Computed values

Formula & Symmetry & Case & Functional & Remark & Result & experiment \\
\hline
MnIr2Sn4 & R-3m & - & vdW-DF-cx & not the ground state & average volume per atom 19.1 A^3/atom & - \\
Ti2CoAl3 & Cmmm & - & MACE-MPA-0 (machine-learned potential) & - & compression modulus 137 GPa & - \\
Ti4CN3 & Cmmm & +1.6% uniaxial strain along [010] & PET-OMAD-S (machine-learned potential) & - & average volume per atom 9.5 A^3/atom & - \\
Mg4Ir8Al3Si & Pm-3m & - & SevenNet-l3i5 (machine-learned potential) & without LO-TO splitting & maximum zone-center phonon frequency (no LO-TO splitting) 420 cm⁻¹ & - \\
MgBeSnPbP4 & I-4 & - & HSE06 & - & calculated Eg 1.31 eV & - \\
Pt5CdSi & P4/mmm & - & HSE06 & - & compression modulus 210 GPa & - \\
β′-AgZn & Pm-3m & - & AM05 & without LO-TO splitting & maximum zone-center phonon frequency (no LO-TO splitting) 164 cm⁻¹ & - \\
IrGe & P63/mmc & - & PET-OMAD-S (machine-learned potential) & - & average volume per atom 16.0 A^3/atom & IrGe (Pnma): volume = 15.37 Å³/atom (diffraction) \\
Sc2Ir3Pb2 & R3m & same cell size and shape as Sc2Ir3Sn2 & PBEsol+SOC & - & DOS near EF (about ±0.2 eV) 0.373 states/eV per atom & - \\
inverse Heusler Fe2CoGe & - & -1% uniaxial deformation along [001] & PBEsol & - & magnetization M 1.26 Bohr magnetons per atom & unstrained Fe2CoGe (F-43m): saturation moment per atom = 1.35 μB (polycrystal, 5 K, SQUID magnetometry at 5 T) \\
W2SO5 & P4mm & - & HSE06 & - & a-axis length 5.180 Å; unit-cell edge length c 5.650 Å; crystal density 5.254 g cm⁻³; average nearest-neighbour interatomic distance 1.868 Å; shortest O–neighbor distance in the first coordination shell 1.694 Å; maximum first-shell O–neighbour separation r_max 1.892 Å & - \\
ordered PbS0.5Se0.25Te0.25 & R3m & R3m chemical order, 10% hetero-pairs & PBEsol & - & E_form -0.49 eV/atom & - \\
Sc5Co4In & P4/mmm & - & HSE06 & - & magnetization M 0.19 Bohr magnetons per atom & - \\
ordered Mg0.5Cd0.5Zn2Rh4Sn & I4/mmm & - & PBEsol & without LO-TO splitting & maximum zone-center phonon frequency (no LO-TO splitting) 311 cm⁻¹ & - \\
Sb4SeS2 & R-3m & - & rev-vdW-DF2 & - & E_form -0.21 eV/atom & - \\
Ca2SnSe4 & Cmmm & - & LDA & - & median energy of optical transitions 4.521 eV & - \\